With HSE06, we obtain for NaLi2Zn3P3 (space group Imm2) a calculated minimum direct band gap of 2.20 eV.

With HSE06, we obtain for Th2O2NF (space group P-4m2) a calculated minimum direct band gap of 4.90 eV and a volumetric mass density of 9.78 g/cc.

Calculations on SD-Li2NO2P with HSE06 yield a calculated minimum direct band gap of 7.70 eV.

With HSE06, we obtain for AuLi3Se2 (space group Ibam, #72) a calculated minimum direct band gap of 3.03 eV, a volumetric mass density of 5.32 g/cc and an E_compound − E_competing phases of -5 meV per atom.

Calculations on M'-LuO4Ta (space group P2/c, #13) with HSE06 yield a calculated minimum direct band gap of 6.12 eV.

With HSE06, we obtain for Hg2MoO4 (space group P2/c) a calculated minimum direct band gap of 3.35 eV.

Calculations on NaSc(SeO3)2 (space group Pnma) with HSE06 yield a calculated minimum direct band gap of 5.45 eV. In the lab, it shows an optical gap of 5.5 eV (298 K, UV-vis diffuse reflectance).

Calculations on AsBr3Hg3 (space group P-3m1, #164) with HSE06+D3 yield a calculated minimum direct band gap of 1.56 eV, a volumetric mass density of 7.47 g/cc and an E_compound − E_competing phases of 29 meV per atom.

Calculations on chalcopyrite CdP2Sn (space group I-42d, #122) with HSE06+D3 yield a calculated minimum direct band gap of 1.37 eV, a volumetric mass density of 4.97 g/cc and an E_compound − E_competing phases of -32 meV per atom. In experiments on it, the band gap is 1.16 eV (chalcopyrite, 300 K, direct, undoped) and the density is 4.853 g/cm³ (chalcopyrite, X-ray).

With r2SCAN+rVV10, we obtain for NaPbP (space group P63mc) a calculated minimum direct band gap of 0.91 eV.

Calculations on K2Se2Te (space group Pmmn, #59) with HSE06 yield a calculated minimum direct band gap of 1.62 eV.

With HSE06, we obtain for As5Ge2InZn2 (space group C2221, #20) a calculated minimum direct band gap of 0.92 eV.

With HSE06, we obtain for Ge2InO7Y (space group C2, #5) a calculated minimum direct band gap of 4.78 eV, a volumetric mass density of 5.18 g/cc and an E_compound − E_competing phases of 0 meV per atom.

Calculations on B4GeO7 (space group P21212, #18) with HSE06 yield a calculated minimum direct band gap of 5.44 eV.

Calculations on Li5O6Re (space group P3112, #151) with r2SCAN yield a calculated minimum direct band gap of 2.71 eV.

With HSE06, we obtain for BaFLiTe (space group P4/nmm, #129) a calculated minimum direct band gap of 3.39 eV.